Simulation summary

- Ca2YAgAu2In3 (space group Amm2): r2SCAN meta-GGA interband ε2 (0.5 eV) 28, interband ε2 (0.75 eV) 24, interband ε2 (1 eV) 51, interband ε2 (1.25 eV) 35, interband ε2 (1.5 eV) 26, interband ε2 (2 eV) 17
- Ni4GaAl3 (space group P4/mmm): r2SCAN meta-GGA states at the Fermi level per eV per atom of its element (Ni 3d) 0.46, states at the Fermi level per eV per atom of its element (Ga 4s) 0.048, states at the Fermi level per eV per atom of its element (Ga 4p) 0.24, states at the Fermi level per eV per atom of its element (Al 3p) 0.23
- ordered SrIn0.25Ga0.75 (space group Pmm2): r2SCAN meta-GGA elastic constant (C44) 20.3 GPa, elastic constant (C55) 17.0 GPa, elastic constant (C66) 26.9 GPa
- CoNiPd4 (space group Cmmm): r2SCAN meta-GGA unscreened plasma energy of free electrons 5.82 eV, least unscreened plasma energy over polarisations 5.26 eV, lowest plasmon 7.94 eV, plasmonic quality −ε1/ε2 at 633 nm 0.63, sunlight absorbed by an opaque piece 29 %, daylight through a 10 nm film 20 %
- La3Ni2O7 (space group I4/mmm): r2SCAN+U site moments (Ni) 1.42 μB [experiment: La3Ni2O7 (Cmcm): ordered moment 0.66 μB (powder, for Ni, 4 K, muon spin rotation)]
- Pd2AuZn6 (space group P-62m): r2SCAN meta-GGA states at the Fermi level 0.28 per eV per atom
- Ca8As5Se (space group I-4): r2SCAN+rVV10 states at the Fermi level 0.46 per eV per atom
- HfTi2Ni3PdAs4 (space group Pm): r2SCAN meta-GGA mean Bader charge (Hf) 1.63 e, mean Bader charge (Ti) 1.45 e, mean Bader charge (Ni) -0.16 e, mean Bader charge (Pd) -0.47 e, mean Bader charge (As) -0.90 e